MS2 run on Heusler ScCo₂Sn (remark: doubtful: it includes the strain energy of another functional's geometry) finished: formation energy = -0.52 eV per atom
DFT (PBEsol) run on rhombohedral ZnAlPTe (R3m, No. 160) finished: bulk modulus = 66 GPa
SCC-DFTB (tight binding) run on hexagonal diamond Si (P63/mmc), +1% biaxial strain in the (11-20) plane (remark: without LO-TO splitting) finished: highest zone-center phonon frequency = 505 cm⁻¹ [measured: unstrained Si (4-layer polytype, P63/mmc): highest zone-centre phonon 516 cm⁻¹ (powder, Raman at room temperature)]
r2SCAN meta-GGA run on trigonal ScCu₂GaO₄ (P3̄m1, No. 164), under biaxial strain of +0.75% in the (0001) plane finished: calculated band gap = 1.32 eV